Calculated properties

| crystal | symmetry | system | functional | remark | result | experiment |
|---|---|---|---|---|---|---|
| Ti3Po2O10 | #2 | - | HSE06 | - | computed electronic band gap 4.0 eV | - |
| SrPd2Al2 | P4/nmm | - | r²SCAN, from the optical spectrum | - | plasma frequency of the Drude term 5.02 eV | - |
| Ni2CaF6 | #162 | - | r²SCAN+U | the magnetic order is undecided | maximum on-site magnetic moment 1.75 μ_B; saturation magnetic polarisation J_s 0.41 T; energy advantage of parallel spin alignment over the best alternative arrangement 0.0 meV per magnetic atom | - |
| NaNbSe2 | P63/mmc | - | G₀W₀@r²SCAN, with spin-orbit coupling where it matters, averaged at 300 K, over all directions | - | average electron effective mass (G0W0) 0.63 m₀ | - |
| BiSr2O4 | #55 | - | r2SCAN | - | polarised reflectance contrast ΔR at 633 nm 5 points; a* − b* -3.0 | - |
| Sr2SiB2O7 | #113 | - | r2SCAN | - | mean atomic volume 11 Å³ per atom | - |
| Ga4BiSb3 | P-43m | - | r²SCAN, with independent particles | - | imaginary refractive index k of the film at 365 nm 2.32; Re(ñ) of the film at 365 nm 4.11 | - |
| Hf2Ni3LaCsTe6 | #157 | temperature: 300 | Boltzmann equation in PET-MAD, on a structure that the potential relaxed and DFT didn't | - | ratio of coherences' conductivity κ_C to total lattice thermal conductivity at room temperature (Boltzmann equation, machine-learned force field) 19.43 %; four-phonon scattering rate normalized to the total rate for heat-carrying phonons at room temperature (BTE with MLP force constants) 7.4 %; thermal-conductivity-weighted median phonon mean free path at room temperature from the BTE with a machine-learning interatomic potential 6.0 nm; BTE-calculated a-axis lattice thermal conductivity κ_L at room temperature using a machine learning potential (MLP) 0.77 W m-1 K-1; MLIP-BTE κ_l ∥ b at room temperature 0.77 W m-1 K-1; c-axis lattice thermal conductivity at room temperature from the Boltzmann transport equation with a machine-learned potential 0.08 W m-1 K-1 | - |
| NbTiInO6 | #102 | - | HSE06 | - | computed minimum direct band gap 3.66 eV | - |
| ordered Mg0.5Cd0.5O | #166 | - | r²SCANh | - | formation energy from the elements -2.1 eV atom⁻¹ | - |
| Sc2SiSe | Cmcm | - | r2SCAN | - | formation energy from the elements -1.4 eV atom⁻¹ | - |
| Sn7Pt2Bi2Tm9SmGe2SiO42 | #12 | - | r2SCAN | 4f moments left out | magnetic moment per atom 0.0 μB/atom | - |
| rutile TiO2 | #136 | - | r²SCANh | without LO-TO splitting | ω_max(Γ) 829 cm-1 | highest zone-centre phonon = 826 cm⁻¹ (rutile, Raman-active B2g mode) |
| ordered W0.5Mo0.5S2 | #51 | - | HSE06 | - | computed electronic band gap 1.5 eV | W0.5Mo0.5S2 (alloy, P63/mmc): band gap = 1.4 eV (photoluminescence at ambient conditions) |
| Ga3GeSbAs2 | #44 | - | r²SCAN+rVV10 | - | tensile modulus 108 GPa | - |
| BePt6RhTiSi | #107 | - | r2SCAN | - | ρ 15.48 g cm⁻³; formation energy with respect to competing phases 26 meV per atom; energy of cohesion 6.03 eV atom⁻¹; density of states at the Fermi energy 0.37 per eV per atom | - |
| CuMn2ReSi5 | #44 | gap: own, wavelength: 365, period: 100, width: 30, height: 150 | r²SCAN, with independent particles | - | Re(ñ) of the film at 365 nm 4.52; imaginary refractive index k of the film at 365 nm 2.27 | - |
| InPtK3 | #164 | - | r2SCAN | - | formation energy from the elements -0.2 eV atom⁻¹ | - |
| La2SbO | #129 | - | r²SCAN+rVV10 | - | modulus of rigidity (G) 37 GPa; tensile modulus 96 GPa | - |
| MoWO2S2 | #26 | temperature: 300 | r²SCAN+rVV10 | - | r2SCAN-BTE phonon thermal conductivity at room temperature, maximised over all directions 109.93 W m-1 K-1; κ_L (avg., isotopically pure, 300 K, r2SCAN-BTE) 67.01 W m-1 K-1; four-phonon contribution to the total scattering rate of heat-carrying phonons at room temperature (BTE, r2SCAN) 1.0 %; mean free path above which phonons carry half of the heat at room temperature (Boltzmann transport, r²SCAN) 198.2 nm; phononic thermal conductivity κ_ph parallel to the crystallographic a axis at room temperature from the BTE at the r2SCAN level 109.93 W m-1 K-1; lattice thermal conductivity along the b axis at room temperature (BTE, r2SCAN) 73.87 W m-1 K-1 | - |
| Y8Si6H7Br8F21 | #1 | - | r2SCAN | - | magnetic moment per atom 0.0 μB/atom | - |
| RbNaAl2(CN2)4 | P21212 | - | r²SCANh | - | magnetic moment per atom 0.0 μB/atom | - |
| Ge2NbN4 | #194 | - | r2SCAN | - | B_0 102 GPa | - |
| AlZr3C2 MAX phase | #194 | - | r2SCAN | - | ρ 5.61 g cm⁻³; formation energy with respect to competing phases 18 meV per atom; energy of cohesion 6.84 eV atom⁻¹; density of states at the Fermi energy 0.26 per eV per atom | density = 5.77 g/cm³ (theoretical density from lattice parameters) |